C1 Hf4 N2 [I4/mmm, #139]
functional: PBEsol
phonon-limited resistivity at 300 K: 31.8 μΩ cm

Pb3 S2 Se1 [P-3m1, #164]
functional: PET-OMAD-S (machine-learned potential)
formation energy: -0.54 eV per atom

Cs3F2Cl [P-3m1]
functional: r²SCAN+SOC
formation energy: -2.63 eV per atom

LaCuO [P4/nmm]
functional: r2SCAN
remark: doubtful
lowest optical phonon at the zone centre (negative if imaginary): -60.82 cm⁻¹

VIrO4 [Cmmm]
functional: PBEsol
longitudinal speed of sound in a polycrystal: 6.885 km/s
transverse speed of sound in a polycrystal: 3.312 km/s
elastic Debye temperature: 512.6 K

H4 La2 Te1 [R-3m, #166]
functional: MACE-MPA-0 (machine-learned potential)
shear modulus (Hill average): 39.15 GPa
Young's modulus (Hill average): 96.38 GPa
elastic constant C11: 134.5 GPa
elastic constant C12: 35.75 GPa
elastic constant C13: 18.75 GPa
elastic constant C33: 123.9 GPa

brookite TiO₂ [Pbca, #61], +1.6% uniaxial strain along [001]
functional: r²SCAN+D3(BJ)-ATM
energy relative to the unstrained cell: 1.863 meV/atom
uniaxial stress, positive in tension: 3.495 GPa

Au2 Mg1 Se4 Si1 [I-42m, #121]
functional: r2SCAN
formation energy: -0.44 eV per atom

Cs1 S2 Sc1 [P6₃/mmc, #194]
functional: PBEsol
elastic constant C33: 110.6 GPa
elastic constant C44: 29.65 GPa
Poisson's ratio (Hill average): 0.248
longitudinal speed of sound in a polycrystal: 4.762 km/s
transverse speed of sound in a polycrystal: 2.756 km/s
elastic Debye temperature: 312.3 K

Hf1 In4 Ta1 [P4/mmm, #123], -1% biaxial strain in the (001) plane
functional: r2SCAN
remark: without LO-TO splitting
highest zone-center phonon: 169 cm⁻¹

Cl6 Cu3 K2 Rb1 [C2/m, #12]
functional: optB88-vdW
volume: 36.4 Å³ per atom

S4 Sn1 Ti1 [P222₁, #17]
functional: PET-MAD-S 1.6 (machine-learned potential)
formation energy: -0.85 eV per atom

Ga4TeS3Se2 [Cm]
functional: WC
electron effective mass: 0.45 electron masses

S1 Se5 Sn3 [R3, #146]
functional: rVV10
remark: without LO-TO splitting
highest zone-center phonon: 260 cm⁻¹

Ba1 Li2 P2 [I4/mmm, #139]
functional: vdW-DF-C09
volume: 19.6 Å³ per atom

Na2 O4 Pd3 [Immm, #71]
functional: PBEsol
formation energy: -0.88 eV per atom

As2 Cu4 Sr1 [R-3m, #166]
functional: PET-OMat-S (machine-learned potential)
volume: 17.2 Å³ per atom
measured: volume 17.08 Å³/atom (diffraction)

HfZr2Se6 [R-3]
functional: rVV10
formation energy: -1.30 eV per atom

As1 Ga2 N1 [Cm, #8]
functional: r2SCAN
density: 5.850 g/cm³
mean distance to the nearest neighbour: 2.088 Å
lattice constant a: 6.226 Å
lattice constant b: 10.69 Å
lattice constant c: 5.844 Å
β of the conventional cell: 90.03 °

A15 V₃Au, -1.6% biaxial strain in the (110) plane
functional: r2SCAN
density: 10.40 g/cm³
mean distance to the nearest neighbour: 2.465 Å
shortest distance from V to its first shell of neighbours: 2.381 Å
longest distance from V to its first shell of neighbours: 3.015 Å
strain normal to the (110) plane: 1.720 %

Ca1 Mn1 O8 S2 [C2/m, #12]
functional: HSE06
density: 3.015 g/cm³
mean distance to the nearest neighbour: 1.594 Å
lattice constant a: 8.234 Å
lattice constant b: 5.302 Å
lattice constant c: 7.247 Å
β of the conventional cell: 91.58 °

In5 Mg3 Ni4 [P-43m, #215]
functional: PBEsol
lowest optical phonon at the zone centre (negative if imaginary): 85.29 cm⁻¹

Pb6 S3 Sn1 Te4 [Cm, #8]
functional: PBEsol
density: 7.681 g/cm³
mean distance to the nearest neighbour: 2.903 Å
lattice constant a: 7.709 Å
lattice constant b: 30.53 Å
lattice constant c: 4.385 Å
β of the conventional cell: 124.4 °

Be1 Cd1 S4 Zn2 [P3m1, #156], +4.5% shear strain between [1-100] and [0001]
functional: MACE-MPA-0 (machine-learned potential)
energy relative to the unstrained cell: 2.952 meV/atom
shear stress: 1.025 GPa